Calculated properties

DSH+SOC predicts that NaAg4Br5 in I4/mmm (on the lattice of NaAg4Cl5) has a calculated lowest direct bandgap of 4.760 eV.
HSE06 gives CuZr4Hf in P4/mmm (at the lattice parameters of HfZr4Ag) a calculated bandgap energy of 0.00 eV.
HSE06 gives AlCoTi in I4mm (-1.5% strain applied along the [001] axis) an average DOS within approximately ±0.2 eV of the Fermi level of 0.566 states/eV per atom, an avg. Fermi velocity v_F of 3.032 10⁵ m/s, an elastic strain energy of 1.573 meV atom⁻¹ and a σ (uniaxial, tension positive) of -2.349 GPa.
MACE-MPA-0 (machine-learned potential) gives Pb7Se4Te3 in R3m a polycrystalline shear modulus in the Voigt-Reuss-Hill approximation of 21.28 GPa, a Young's modulus (Voigt–Reuss–Hill average) of 54.46 GPa, an elastic stiffness c11 of 68.01 GPa, an elastic stiffness c12 of 23.89 GPa, an elastic stiffness c13 of 31.87 GPa and an elastic stiffness c33 of 59.43 GPa.
HSE06+BSE predicts that ordered Ge0.5Si0.5O2 in Cmmm (at 16 GPa) has a refractive index at λ = 589 nm from the Bethe–Salpeter equation of 1.895.
PBEsol gives LiGeP in P3m1 a m_e* of 0.40 m_0.
BLYP gives AgCuSn2 in P4/mmm an average DOS within approximately ±0.2 eV of the Fermi level of 0.455 states/eV per atom and an avg. Fermi velocity v_F of 7.945 10⁵ m/s.
rMS-RPBEl predicts that CdIr2Ba in R-3m has an average volume per atom of 26.2 A^3/atom.
PET-MAD-S 1.6 (machine-learned potential) gives In2B2P3Sb in R3m a lowest optical phonon frequency at Γ (imaginary shown as negative) of 39.67 cm⁻¹.
r²SCAN gives Mo3Nb2 in R-3m (at 2 GPa) an average volume per atom of 16.4 A^3/atom.
PBEsol predicts that Cr2FeIr9 in P-3m1 (remark: doubtful: two programs disagree under PBEsol) has an average DOS within approximately ±0.4 eV of the Fermi level of 0.919 states/eV per atom.
HSE06+BSE predicts that V2HfBaO8 in P-3m1 has a binding energy of the first direct exciton of 1.328 eV, a first bright exciton energy E_X of 3.357 eV and a refractive index at λ = 589 nm from the Bethe–Salpeter equation of 2.046.
optB88-vdW gives Ir2Nb2Ca in I4/mmm an average DOS within approximately ±0.2 eV of the Fermi level of 0.557 states/eV per atom.
PET-OMat-S (machine-learned potential) predicts that HgCd3STe3 in R3m has a bulk modulus K of 37 GPa.
HSE06 predicts that BaS2 (barium disulfide) in Immm (+3.6% biaxial strain in (010), no Poisson relaxation) has a calculated bandgap energy of 2.13 eV. Experiment gives BaS2 (C2/c) a band gap of 2.72 eV (nanostructure, diffuse reflectance).
BEEF-vdW predicts that Pb2NiF6 in P-3 has a lowest optical phonon frequency at Γ (imaginary shown as negative) of 16.10 cm⁻¹.
LDA predicts that MoPtTe4 in P-3m1 has an average DOS within approximately ±0.2 eV of the Fermi level of 0.602 states/eV per atom and a largest local spin magnetic moment μ_spin of 0.000 μB.
HSE06 gives CGe2Pb3Si2 in Cm a calculated bandgap energy of 0.00 eV.
r²SCAN+SOC gives Al4Ga3ZnLa2 in P-4m2 an average DOS within approximately ±0.2 eV of the Fermi level of 0.391 states/eV per atom.
PBEsol gives MAX-phase niobium gallium carbide a phonon-limited in-plane resistivity ρ_ab at 300 K of 16.71 μΩ·cm, a phonon contribution to the c-axis resistivity at 300 K of 41.22 μΩ·cm, a total EPC strength λ of 0.383 and a mean free path of electrons at 300 K of 6.628 nm.
LDA gives TaTiCrRu in P4mm (remark: doubtful: it includes the strain energy of another functional's geometry) a heat of formation of -0.31 eV per atom.
BEEF-vdW gives Ga2MgSe2Te2 in C2 a m_e* of 0.17 m_0.
HSE06 predicts that Zn6SeSTe4 in I222 (-1.6% equibiaxial strain in (010)) has a calculated bandgap energy of 1.20 eV.
optPBE-vdW predicts that VNO2F6 in Cmmm has an average volume per atom of 12.8 A^3/atom.
r²SCAN gives IrHf2 in I4/mcm a ρ × λ parallel to the c axis of 16.68 10⁻¹⁶ Ω m².
r²SCAN gives Fe2CoPb in F-43m an average DOS within approximately ±0.2 eV of the Fermi level of 0.833 states/eV per atom, an avg. Fermi velocity v_F of 3.089 10⁵ m/s, a spin polarisation near the Fermi level of -60.84 % and a largest local spin magnetic moment μ_spin of 2.994 μB.
rVV10 gives YTiBr6 in R3 an average DOS within approximately ±0.4 eV of the Fermi level of 0.466 states/eV per atom, a spin polarisation near the Fermi level of 94.61 %, a highest phonon frequency at q = 0 for the cell used in the calculation of 250.6 cm⁻¹ and a largest local spin magnetic moment μ_spin of 0.887 μB.
rVV10 predicts that ordered GaAlTe1.5S1.5 in Cm has an average volume per atom of 25.2 A^3/atom.
PBEsol gives Zn2PbCs2Se3S in Cm a bulk modulus K of 27 GPa.
TPSS predicts that Hf2GaSb3 in P-4m2 has an average DOS within approximately ±0.2 eV of the Fermi level of 0.378 states/eV per atom.
r²SCAN gives BAl3Sb4 in R3m (at 1 GPa) an a-axis length of 4.187 Å, a c-axis length of 41.56 Å, a volumetric mass density of 4.569 g/cm^3, an average nearest-neighbour interatomic distance of 2.514 Å, a shortest Al–neighbor distance in the first coordination shell of 2.607 Å and a largest Al–ligand distance in the first coordination shell of 2.663 Å.
PBEsol gives wurtzite beryllium oxide (-2% equibiaxial strain in (10-10)) a static dielectric constant of 6.8. As measured, unstrained BeO (wurtzite, P63mc) has a static permittivity of 6.5 (293 K, at 1 MHz).